Computed values

InGaO₃ (R3c) (+3.6% shear strain between [1-100] and [11-20]) was studied in DFT-PBEsol, where its average electron effective mass equals 0.18 m₀.
HfZrCoP (P2₁/m) (-1.5% uniaxial strain along [100]) was studied in DFT-PBE, where its density of states within about 0.2 eV of the Fermi energy equals 0.817 states/eV per atom, its E_strained − E_unstrained equals 2.749 meV/atom and its uniaxial stress (tension positive) equals -3.385 GPa.
Si5CGe4 (Imm2) (+0.5% biaxial strain in the (001) plane) was studied in MACE-MPA-0 (machine-learned potential) (remark: without LO-TO splitting), where its highest-frequency Γ mode without LO–TO splitting equals 512 cm⁻¹.
Within rigid-ion Morse (force field), strontium zirconate (Imma) is found to have an energy difference ΔE with respect to the Pnma phase of 3.94 meV/atom.
Within rev-vdW-DF2, Pb2Ge2S3Se3 (C2/m) is found to have a density of states within about 0.2 eV of the Fermi energy of 0.419 states/eV per atom.
Within DFT-PBE, YSc₄AlN₆ (P4mm) (remark: doubtful: the average over energy may be far from the value at the Fermi level itself, and can even change the other way) is found to have a density of states within about 0.4 eV of the Fermi energy of 0.034 states/eV per atom.
CoPtSi₂ (Pmc2₁) (+1.5% biaxial strain in the (001) plane) was studied in vdW-DF-cx, where its density of states within about 0.2 eV of the Fermi energy equals 0.195 states/eV per atom.
Within PET-OMat-S (machine-learned potential), ScZrIr₄ (F4̄3m) is found to have a G_H of 105.7 GPa, a VRH Young's modulus of 274.2 GPa, a C11 of 332.9 GPa, a C12 of 172.4 GPa and a C44 of 127.0 GPa.
lanthanum copper oxysulfide (P4/nmm) (+1.5% biaxial strain in the (110) plane) was studied in DFT-PBE, where its static relative permittivity equals 27.3.
Within DFT-PBE, In3AlP2As2 (Pm) is found to have a formation energy from the elements of -0.30 eV/atom.
Within DFT-PBE, ordered Cd₀.₂Zn₀.₈O (R3m) is found to have a calculated VBM–CBM gap of 0.15 eV.
indium nitride (F4̄3m) was studied in DFT-PBEsol (remark: without LO-TO splitting), where its highest-frequency Γ mode without LO–TO splitting equals 451 cm⁻¹. When InN (F-43m) is measured, the highest zone-centre phonon is 457 cm⁻¹ (film, Raman scattering).